Calculated properties

Formula; Space group; experimental value; Method; Cell volume per atom [Å3/atom]
CuGe2Sb2; No. 156; -; r²SCAN+rVV10; 23.1
ReMnGe2; No. 194; -; r2SCAN; 14.9
Ga5Ge2; No. 61; -; r2SCAN; 23.7
TaCo3CuAs4; R3m; -; r²SCAN+rVV10; 14.6
DyMn4Si2; P42/mnm; -; r2SCAN; 15.9
FeNbTe2; No. 156; FeNbTe2 (Pmna): volume 22.38 Å³/atom (diffraction); r2SCAN; 25.7
Co2Be; No. 140; -; PBEsol; 9.2
InGa3Se6; No. 1; -; r²SCAN+rVV10; 25.7
CoTiW2S6; Cmcm; -; r²SCAN+rVV10; 16.3
ScMo2N3; No. 194; -; r2SCAN; 10.3
Sc4Ni2In3Si; Amm2; -; r2SCAN; 19.2
FeAlBO4; No. 62; -; r²SCAN+U; 9.0
Sn3Ge2; P-3; -; r2SCAN; 30.2
Mn3SiBi2; No. 187; -; r²SCAN+rVV10; 21.4
Cu4MnFe3In8O20; No. 25; -; r²SCAN+U; 12.7
LaMnHfO5; P21; -; r²SCAN+U; 13.3
YAu3O6; No. 166; -; r2SCAN; 16.8
Mg5As2Te2; No. 164; -; r²SCAN+rVV10; 26.1
Ga5BiP4; No. 164; -; r²SCAN+rVV10; 20.2
Y2NiSiO6; No. 14; -; r²SCAN+U; 13.1
Cu2CrO5; No. 15; -; r2SCAN; 11.4
Mg3PN; Pm-3m; -; r2SCAN; 14.3
Bi2CuInO6; No. 2; -; r²SCAN+rVV10; 12.9
In2RuO6; No. 19; -; HSE06; 12.2